* LaAl$_2$B (lanthanum aluminum boride) (P6$_2$22): DFT-PBE a-axis lattice constant 5.611 Å, cell length c 8.260 Å, density 4.505 g/cm3, avg. NN distance r$_{NN}$ 2.434 Å
* Ti$_4$Co$_5$Ni intermetallic (P4/mmm), under biaxial strain of +0.5% in the (110) plane: DFT-PBEsol a-axis lattice constant 2.983 Å, cell length c 13.70 Å, density 7.423 g/cm3, avg. NN distance r$_{NN}$ 2.480 Å, minimum first-shell coordination distance d$_{min}$ of Co 2.440 Å, distance from cobalt to the furthest atom in its first coordination sphere 2.983 Å
* fluorite-type cobalt disilicide, +1.2% strain applied along the [111] axis: DFT-PBEsol a-axis lattice constant 5.322 Å, density 5.071 g/cm3, avg. NN distance r$_{NN}$ 2.301 Å, minimum first-shell coordination distance d$_{min}$ of Co 2.301 Å, distance from cobalt to the furthest atom in its first coordination sphere 2.315 Å, mean ε$_{trans}$ -0.325 % [experimental value: unstrained CoSi2 (CaF2 type (C1), Fm-3m): a = 5.367 Å (X-ray diffraction); unstrained CoSi2 (cubic, Fm-3m): density 4.9 g/cm³ (298 K)]
* SnGe3Se3Te (Pm), +0.75% uniaxial strain along [010]: rev-vdW-DF2 a-axis lattice constant 4.429 Å, b 4.071 Å, cell length c 11.44 Å, density 5.644 g/cm3, avg. NN distance r$_{NN}$ 2.638 Å, minimum first-shell coordination distance d$_{min}$ of Te 2.784 Å
* ZrSi3O8 (Fmm2), -1.5% biaxial strain in the (100) plane: DFT-r2SCAN a-axis lattice constant 5.531 Å, b 12.73 Å, cell length c 13.74 Å, density 2.083 g/cm3, avg. NN distance r$_{NN}$ 1.632 Å, minimum first-shell coordination distance d$_{min}$ of Si 1.600 Å
* AlB$_3$P$_4$ (P$\bar{4}$3m): DFT-PBEsol a-axis lattice constant 4.784 Å, density 2.780 g/cm3, avg. NN distance r$_{NN}$ 2.050 Å, minimum first-shell coordination distance d$_{min}$ of P 2.025 Å, distance from phosphorus to the furthest atom in its first coordination sphere 2.228 Å
* Mn$_2$FeCo intermetallic (Pmmm), under biaxial strain of +1.5% in the (001) plane: DFT (LDA) a-axis lattice constant 2.736 Å, b 3.959 Å, cell length c 3.908 Å, density 8.812 g/cm3, avg. NN distance r$_{NN}$ 2.385 Å, minimum first-shell coordination distance d$_{min}$ of Fe 2.385 Å
* IrAsF (P3m1), pressurized to 2 GPa: rev-vdW-DF2 a-axis lattice constant 3.585 Å, cell length c 4.296 Å, density 9.937 g/cm3, avg. NN distance r$_{NN}$ 2.368 Å, avg. NN distance at the Ir site (6 neighbors) 2.377 Å
* Ge3Si3N8 (Pm), -0.75% biaxial strain in the (001) plane: DFT-r2SCAN a-axis lattice constant 7.751 Å, b 2.971 Å, cell length c 7.854 Å, density 4.369 g/cm3, avg. NN distance r$_{NN}$ 1.761 Å, minimum first-shell coordination distance d$_{min}$ of Si 1.730 Å
* Pb$_3$ZrTi$_2$O$_9$ (lead zirconium titanium oxide) (Pmm2), under biaxial strain of -0.5% in the (001) plane: DFT-PBEsol a-axis lattice constant 3.938 Å, b 11.71 Å, cell length c 4.335 Å, density 7.912 g/cm3, avg. NN distance r$_{NN}$ 2.014 Å, minimum first-shell coordination distance d$_{min}$ of Ti 1.754 Å
* InBAsSb (R3m), pressurized to 3 GPa: DFT-PBEsol a-axis lattice constant 3.277 Å, cell length c 25.66 Å, density 6.728 g/cm3, avg. NN distance r$_{NN}$ 2.267 Å, minimum first-shell coordination distance d$_{min}$ of As 2.004 Å, distance from arsenic to the furthest atom in its first coordination sphere 2.004 Å
* pyrite-type nickel disulfide (Pa$\bar{3}$): DFT-PBEsol a-axis lattice constant 5.523 Å, density 4.843 g/cm3, avg. NN distance r$_{NN}$ 2.174 Å [experimental value: a = 5.688 Å (pyrite type, annealed at 900 C and quenched, X-ray powder diffraction), density 4.39 g/cm³]
* CuZn2GaSe4 (R3m), +1% biaxial strain in the (0001) plane: DFT-r2SCAN a-axis lattice constant 4.055 Å, cell length c 38.77 Å, density 5.232 g/cm3, avg. NN distance r$_{NN}$ 2.414 Å, minimum first-shell coordination distance d$_{min}$ of Se 2.372 Å, distance from selenium to the furthest atom in its first coordination sphere 2.642 Å
* GeSi$_2$O$_6$ (C222), pressurized to 6 GPa: DFT-PBE a-axis lattice constant 5.093 Å, b 8.856 Å, cell length c 5.655 Å, density 2.927 g/cm3, avg. NN distance r$_{NN}$ 1.621 Å, volume change -4.854 %
* YGaAlN$_3$ (yttrium gallium aluminum nitride) (P2$_1$): DFT-PBE a-axis lattice constant 5.855 Å, b 5.224 Å, cell length c 5.907 Å, density 4.816 g/cm3, avg. NN distance r$_{NN}$ 1.971 Å, angle β between the conventional lattice vectors a and c 119.7 degrees
* In$_5$AlN$_6$ (indium aluminum nitride) (R3), under biaxial strain of -1.2% in the (0001) plane: DFT-PBE a-axis lattice constant 5.992 Å, cell length c 17.11 Å, density 6.413 g/cm3, avg. NN distance r$_{NN}$ 2.051 Å, minimum first-shell coordination distance d$_{min}$ of N 1.925 Å, distance from nitrogen to the furthest atom in its first coordination sphere 2.170 Å
* orthorhombic SiSe2 (Ibam): r2SCAN+D3(BJ) a-axis lattice constant 5.930 Å, b 9.706 Å, cell length c 5.837 Å, density 3.678 g/cm3, avg. NN distance r$_{NN}$ 2.281 Å [experimental value: a = 5.998 Å (structure determination, on the paper's own axes), density 3.65 g/cm³]
* antifluorite potassium oxide, +0.8% strain applied along the [111] axis: DFT-PBEsol a-axis lattice constant 6.352 Å, density 2.441 g/cm3, avg. NN distance r$_{NN}$ 2.745 Å, minimum first-shell coordination distance d$_{min}$ of O 2.745 Å, distance from oxygen to the furthest atom in its first coordination sphere 2.768 Å, mean ε$_{trans}$ -0.294 % [experimental value: unstrained K2O (CaF2 type, Fm-3m): density 2.32 g/cm³; unstrained K2O (anti-fluorite, Fm-3m): a = 6.436 Å (298 K)]
* MgZn$_6$O$_7$ (magnesium zinc oxide) (C2/m), +2.4% strain applied along the [010] axis: DFT-PBEsol a-axis lattice constant 12.99 Å, b 3.091 Å, cell length c 7.345 Å, density 6.402 g/cm3, avg. NN distance r$_{NN}$ 2.103 Å, minimum first-shell coordination distance d$_{min}$ of Zn 2.099 Å
* PbSiCSe (R3m), pressurized to 2 GPa: DFT-r2SCAN a-axis lattice constant 3.621 Å, cell length c 23.97 Å, density 5.972 g/cm3, avg. NN distance r$_{NN}$ 2.056 Å
* Ga$_2$AlSb$_3$ (gallium aluminum antimonide) (P3m1), P3m1 ordering, 17% unlike pairs: DFT-PBE a-axis lattice constant 4.383 Å, cell length c 21.68 Å, density 4.896 g/cm3, avg. NN distance r$_{NN}$ 2.689 Å
* TaNbCN (Cm), pressurized to 1.5 GPa: DFT-PBE a-axis lattice constant 7.731 Å, b 3.000 Å, cell length c 5.195 Å, density 11.13 g/cm3, avg. NN distance r$_{NN}$ 2.229 Å, minimum first-shell coordination distance d$_{min}$ of Nb 2.231 Å
* Pt$_6$ZnSn intermetallic (P4/mmm): DFT-PBE a-axis lattice constant 5.648 Å, cell length c 3.997 Å, density 17.64 g/cm3, avg. NN distance r$_{NN}$ 2.793 Å, minimum first-shell coordination distance d$_{min}$ of Sn 2.824 Å, distance from tin to the furthest atom in its first coordination sphere 2.853 Å
* In$_2$SeS (P6$_3$mc), pressurized to 2 GPa: PBE+D3(BJ) a-axis lattice constant 3.895 Å, cell length c 16.03 Å, density 5.370 g/cm3, avg. NN distance r$_{NN}$ 2.575 Å, minimum first-shell coordination distance d$_{min}$ of S 2.532 Å, distance from sulfur to the furthest atom in its first coordination sphere 2.532 Å